Calculated properties

In4CuO7 (indium copper oxide) (C2/m, No. 12), at 8 GPa
functional: HSE12s
average volume per atom: 11.2 Å³ per atom

Pd-Ni-Au compound PdNiAu6 (I4/mmm, No. 139), -2% isotropic strain within the (001) plane
functional: vdW-DF3-opt1
average DOS within approximately ±0.2 eV of the Fermi level: 0.516 states/eV per atom

MoRuIrO6 (P-3m1), at 2 GPa
functional: HSE06
highest spin moment of any atom: 1.811 μ_B

Zn4CdS2Se3 (Imm2, No. 44)
functional: r2SCAN
average volume per atom: 22.5 Å³ per atom

In4GaAs5 (indium gallium arsenide) (I-4, No. 82)
functional: HSE06
calculated band gap: 0.53 eV
observed: In0.8Ga0.2As (alloy, zinc blende, F-43m): band gap = 0.55 eV (film, 77 K, photoluminescence)

Mn2HgC (manganese mercury carbide) (R-3m, No. 166)
functional: mBEEF
remark: doubtful: it includes the strain energy of another functional's geometry
formation enthalpy: 0.05 eV atom⁻¹

Cu2VGaO4 (copper vanadium gallium oxide) (P-6m2, No. 187)
functional: PBEsol
magnetization M: 0.25 Bohr magnetons per atom

Zr6TiV3Ag2 (I4mm)
functional: r2SCAN
remark: doubtful
average DOS within approximately ±0.4 eV of the Fermi level: 0.848 states/eV per atom
spin polarisation of the electronic states near the Fermi level: -18.94 %
highest spin moment of any atom: 2.521 μ_B